Calculated properties

PBE predicts that platinum (#225) has a volume of 16 Å³ per atom. In experiments on Pt (Fm-3m), the volume is 15.08 Å³/atom (diffraction).
SevenNet-0 (machine-learned potential) predicts that bismuth scandate (#221) (pressurized to 5 GPa) has a volume of 13 Å³ per atom. In experiments on BiScO3 (C2) at ambient pressure, the volume is 13.73 Å³/atom (diffraction).